{"formula": "monoclinic Bi2Mg2O7", "sg": "#12", "case": "on the lattice of Mg2V2O7", "xc": "DFT (PBEsol)", "computed band gap [eV]": 0.59}
{"formula": "monoclinic Tl3SbS3", "sg": "#8", "case": "on the lattice of In3SbS3", "xc": "HSE06 hybrid DFT", "computed band gap [eV]": 0.00, "measured": "unstrained Tl3SbS3 (R3m): band gap = 1.8 eV"}
{"formula": "monoclinic TiHf3S8", "sg": "#12", "xc": "evGW@r2SCAN", "computed band gap [eV]": 1.32}
{"formula": "trigonal TaAl2C3", "sg": "#164", "case": "-2% biaxial strain in the (10-10) plane", "xc": "HSE06 hybrid DFT", "computed band gap [eV]": 0.00}
{"formula": "orthorhombic GeSi4", "sg": "#44", "xc": "r2SCAN meta-GGA", "computed band gap [eV]": 0.65, "measured": "Si0.8Ge0.2 (alloy, amorphous): optical gap = 1.62 eV (film, hydrogenated (a-Si1-xGex:H), glow discharge)"}
{"formula": "cubic Ag3Pt", "sg": "#221", "xc": "HSE12", "computed band gap [eV]": 0.00}
{"formula": "tetragonal GaAl4Pt", "sg": "#123", "xc": "WC", "computed band gap [eV]": 0.00}
{"formula": "1T-VS2", "xc": "HSE06 hybrid DFT", "remark": "doubtful", "computed band gap [eV]": 0.38}
{"formula": "tetragonal SnAl2ZnSb4", "sg": "#121", "xc": "HSE06 hybrid DFT", "computed band gap [eV]": 0.97}
{"formula": "rhombohedral MgSc2O4", "sg": "#160", "xc": "r2SCAN meta-GGA", "computed band gap [eV]": 3.41}
{"formula": "rhombohedral TiBaO3", "case": "-1.6% uniaxial strain along [1-100]", "xc": "ωB97X", "computed band gap [eV]": 8.65, "measured": "TiBaO3 (perovskite): band gap = 3.2 eV (approximate, undoped)"}
{"formula": "TiRuRhAl", "sg": "P4mm", "xc": "vdW-DF-cx", "computed band gap [eV]": 0.00}
{"formula": "monoclinic Ga2InBAs3P", "sg": "#8", "xc": "HSE06 hybrid DFT", "computed band gap [eV]": 0.70}
{"formula": "cubic AuSrBaSb", "sg": "#216", "xc": "M06-2X", "computed band gap [eV]": 2.68}
{"formula": "monoclinic Cd3Te2Se", "sg": "#8", "xc": "r2SCAN0", "computed band gap [eV]": 2.20}
{"formula": "rhombohedral Lu2C3N6", "sg": "#155", "case": "+2.25% biaxial strain in the (10-10) plane, other dimensions held", "xc": "BLYP", "computed band gap [eV]": 3.54}
{"formula": "AgCuAl4", "sg": "P4/mmm", "case": "on the lattice of AgCuGa4", "xc": "DFT-LDA", "computed band gap [eV]": 0.00}
{"formula": "trigonal InSnPSe", "sg": "#156", "xc": "r2SCAN+D3(BJ)", "computed band gap [eV]": 0.39}
{"formula": "tetragonal Ti2N2O", "sg": "#139", "xc": "HSE12s", "computed band gap [eV]": 1.93}
{"formula": "rhombohedral SnCsP", "sg": "#160", "xc": "evGW0@PBEsol", "computed band gap [eV]": 0.86}
{"formula": "hexagonal ScRbO2", "sg": "#194", "case": "-2% uniaxial strain along [1-100]", "xc": "r2SCAN meta-GGA", "computed band gap [eV]": 3.91}
{"formula": "orthorhombic AgTi", "sg": "#51", "case": "-2.4% biaxial strain in the (010) plane", "xc": "HSE03", "computed band gap [eV]": 0.00}
{"formula": "trigonal Al3N2P", "sg": "#157", "case": "on the lattice of Ga3N2P", "xc": "vdW-DF-cx", "computed band gap [eV]": 1.10}
{"formula": "tetragonal Y2Lu3Mg", "sg": "#123", "case": "on the lattice of MgLa3Y2", "xc": "r2SCAN meta-GGA", "remark": "doubtful: it relaxed to a cell whose proportions differ from the given one's by over 8%", "computed band gap [eV]": 0.00}
{"formula": "Al5P2As2Sb", "sg": "I-4m2", "case": "on the lattice of Ga5P2As2Sb", "xc": "B3LYP", "computed band gap [eV]": 2.19}
{"formula": "orthorhombic AuAgSr2AsPO8", "sg": "#38", "xc": "HSE06 hybrid DFT", "computed band gap [eV]": 2.53}
{"formula": "ZnAl4As4S", "sg": "R3m", "xc": "HISS", "computed band gap [eV]": 2.42}
{"formula": "monoclinic NaAsS2", "sg": "#6", "case": "on the lattice of NaSbS2", "xc": "B1WC", "computed band gap [eV]": 1.12, "measured": "unstrained NaAsS2 (P21/c): band gap = 2.23 eV"}
{"formula": "B7NP6", "sg": "I-4m2", "case": "-2.4% uniaxial strain along [001]", "xc": "AM05", "computed band gap [eV]": 0.40}
{"formula": "YWN3", "sg": "R3c", "case": "-3% uniaxial strain along [11-20], other dimensions held", "xc": "DFT (PBEsol)", "computed band gap [eV]": 1.45}
{"formula": "tetragonal SnMnCd", "sg": "#129", "xc": "optB86b-vdW", "remark": "not the ground state", "computed band gap [eV]": 0.00}
{"formula": "cubic SnPdSb", "sg": "#216", "case": "on the lattice of NiSnSb", "xc": "HSE06 hybrid DFT", "computed band gap [eV]": 0.00}